MACE-MPA-0 (machine-learned potential) run on C54 TiSi2 (Fddd), +2.4% uniaxial strain along [100], other dimensions held finished: lowest optical phonon at the zone centre (negative if imaginary) = 176.5 cm⁻¹
GGA-PBEsol run on Mo3Cu (Cmmm) finished: electron-phonon coupling constant λ = 0.459, electrons' mean free path at 300 K = 8.573 nm
GGA-PBEsol run on SnCaAg2Cl6 (R3, rhombohedral) finished: mean electron mass = 1.71 m_e
optPBE-vdW run on CoCN2 (P63/mmc, hexagonal) finished: energy of formation = 0.15 eV/atom
PET-OMat-S (machine-learned potential) run on Al6Rh4NbTa (I4/mmm, tetragonal) (remark: without LO-TO splitting) finished: top optical phonon = 372 cm-1
DD-RSH-CAM run on RbAgZnS2 (C2/c), on the lattice of RbNaZnS2 finished: calculated band gap = 2.74 eV; vs observed: unstrained RbAgZnS2 (alloy, I4/mmm): band gap = 2.05 eV (UV-vis diffuse reflectance)
PBEsol+SOC run on GaFeGe (F-43m, cubic) finished: density of states within about 0.2 eV of the Fermi level = 0.848 states/eV per atom
GGA-PBEsol run on In2NAs (P3m1, trigonal), (10-10)-plane biaxial strain: -3% (remark: doubtful) finished: phonon-limited resistivity at 300 K = 62.9 μΩ cm